First-principles data

1. LaCo2B2 (I4/mmm), +3% uniaxial strain along [001], other dimensions held: DFT (PBEsol) phonon-limited resistivity at 300 K 23 μΩ cm; vs lab value: unstrained LaCo2B2 (I4/mmm): resistivity = 70 μΩ cm (polycrystal, 300 K, DC four-probe)